Computed values

crystal, space group, system, expt., method, remark, result
WZrK₂O₆, No. 123, -0.8% biaxial strain in the (100) plane, -, DFT (PBEsol), -, lattice constant c 8.086 Å; density 5.738 g/cm³; mean distance to the nearest neighbour 2.118 Å; shortest distance from O to its first shell of neighbours 1.861 Å; longest distance from O to its first shell of neighbours 2.016 Å; strain normal to the (100) plane 0.271 %
tetragonal strontium carbide, No. 139, -, "density 3.26 g/cm³ (X-ray density), a = 4.11 Å", DFT (PBE), -, density 3.194 g/cm³; mean distance to the nearest neighbour 1.767 Å; lattice constant a 4.128 Å; lattice constant c 6.813 Å; mean distance from the C site to its first shell of neighbours 1.263 Å
TaNb3CrN5, R3m, at 4 GPa, -, DFT (PBEsol), -, lattice constant a 3.063 Å; lattice constant c 36.74 Å; density 9.709 g/cm³; mean distance to the nearest neighbour 2.131 Å; mean distance from the Cr site to its 6 nearest neighbours 2.062 Å
Ga₂Y, No. 191, -, volume 21.10 Å³/atom (diffraction), BLYP, -, volume 22.2 Å³/atom
PbZn2SeTe2, Imm2, -, -, r2SCAN meta-GGA, doubtful, hole mass (harmonic mean over directions) 0.443 m_e
MgBaOS, No. 63, -, -, r2SCAN meta-GGA, -, mean electron effective mass 0.51 m_e
gallium telluride (GaTe), -, "atomically thin sheet, on the lattice of GaSe", -, DFT (PBE), -, mean electron effective mass 0.28 m_e
half-Heusler hafnium nickel tin, -, -1.5% uniaxial strain along [111], -, optB88-vdW, -, theoretical smallest direct gap 1.042 eV
CdCaCl₄, -, "atomically thin sheet, +3% uniaxial strain in its plane, at right angles to a shortest lattice vector, other dimensions held", -, DFT (PBE), -, ionization energy 8.02 eV
SnVS₄, No. 10, +1.5% biaxial strain in the (100) plane, -, PBE+D3(BJ), -, net magnetic moment 0.13 μB/atom
PtTi₃Si₄, No. 6, -, -, DFT (PBEsol), -, volume 14.5 Å³/atom
Pt₃Ni₃Zr₄Hf₂Ge₆, No. 115, +0.75% shear strain between [100] and [001], -, DFT (PBEsol), -, hole mass (harmonic mean over directions) 0.504 m_e; energy relative to the unstrained cell 0.259 meV/atom; shear stress 0.622 GPa
TiSiO4, F-43m, at 3 GPa, -, DFT (PBE), -, mean electron effective mass 3.45 m_e
Fe₂Pd, No. 12, on the lattice of MnFe2, -, DFT (PBEsol), -, mean distance to the nearest neighbour 2.361 Å; mean distance from the Pd site to its 12 nearest neighbours 2.459 Å
V2ZnAl, P4/mmm, -, -, SevenNet-l3i5 (machine-learned potential), -, volume 14.1 Å³/atom
lanthanum copper oxysulfide (LaCuOS), No. 129, +2% biaxial strain in the (001) plane, -, DFT (PBEsol), -, strain normal to the (001) plane -2.221 %